DFT results

When monoclinic B$_6$P$_2$O$_{11}$ (C2, monoclinic) is calculated with PBE, the mean atomic volume is 21.6 Å³/atom.
We ran HSE06 on orthorhombic BaSrMn$_3$As$_4$ (Amm2, orthorhombic) and found that its calculated E$_g$ (direct) is 0.62 eV.
We ran PBE on TiCrP (P-62m) and found that its ρ$_{calc}$ is 5.66 g cm⁻³, its energy above the lowest-energy combination of other phases is -154 meV atom⁻¹, its cohesion energy is 5.26 eV atom⁻¹ and its DOS at E$_F$ is 0.58 per eV per atom.
When CdB2O4 (C2/c) is calculated with r2SCAN+rVV10, the formation energy per atom is -2.26 eV atom⁻¹.
We ran r2SCAN+rVV10 on KCuF4 (Pbcm) and found that its calculated energy gap is 1.11 eV.
When tetragonal Rb$_3$Hg$_2$F$_7$ (I4/mmm, tetragonal) is calculated with r2SCAN, the net magnetic moment μ is 0.00 μB per atom.
We ran r2SCAN on LuSiB (P-6m2) and found that its formation energy per atom is -0.68 eV atom⁻¹.
When rhombohedral silver bismuth ditelluride (R$\bar{3}$m, rhombohedral) is calculated with r2SCAN+rVV10, the mean atomic volume is 29.1 Å³/atom. As measured, AgBiTe2 (P-3m1) has a volume of 29.89 Å³/atom (diffraction).
We ran HSE06+D3 on GdBrCl (R3m) and found that its calculated E$_g$ (direct) is 1.67 eV and its ρ$_{calc}$ is 5.65 g cm⁻³.
We ran r2SCAN on hexagonal U$_2$Cr (P6/mmm, hexagonal) and found that its mean atomic volume is 16.9 Å³/atom.
We ran r2SCAN on hexagonal SnMo$_3$Se$_3$ (P6$_3$/m, hexagonal) and found that its net magnetic moment μ is 0.00 μB per atom.
When brownmillerite Sr$_2$Co$_2$O$_5$ (Ima2, orthorhombic) is calculated with r2SCAN+U+rVV10 (remark: the magnetic order is undecided), the maximum local magnetic moment is 2.70 μB, the saturation magnetic polarisation J$_s$ is 0.16 T, the magnitude of the spin polarisation P at the Fermi energy is 79 % and the energy of the lowest non-ferromagnetic order relative to the ferromagnetic state is -27 meV per magnetic atom. Experimentally, it has an ordered moment of 3.12 μB (for Co, give or take 0.13, the larger of two, on the octahedral site, at 10 K, by neutron diffraction, on a powder).
When orthorhombic Rb$_4$BaS$_3$ (Imm2, orthorhombic) is calculated with r2SCAN+rVV10, the calculated energy gap is 2.31 eV.
When orthorhombic RbMnFeS$_3$ (Pnna, orthorhombic) is calculated with r2SCAN, the net magnetic moment μ is 0.00 μB per atom.
We ran PBE on Zr4SiTe2 (I4/mcm) and found that its formation energy per atom is -0.85 eV atom⁻¹.
We ran PBE on cubic Ni$_4$H$_3$ (Pm$\bar{3}$m, cubic) and found that its maximum local magnetic moment is 0.10 μB, its saturation magnetic polarisation J$_s$ is 0.07 T, its magnitude of the spin polarisation P at the Fermi energy is 29 % and its energy of the lowest non-ferromagnetic order relative to the ferromagnetic state is 0.0 meV per magnetic atom.